First-principles data

C5H8F4N2O in C2/c, #15, at a pressure of 2 GPa / PET-OMat-S+D3(BJ) (machine-learned potential) / volume 8.1 Å³/atom; vs lab value: C5H8F4N2O (C2/c) at ambient pressure: volume = 9.04 Å³/atom (93 K, diffraction)
tetragonal silicon(IV) sulfide in I-42d, #122, at a pressure of 1.5 GPa / rSCAN / hole effective mass (harmonic mean over directions) 1.035 mₑ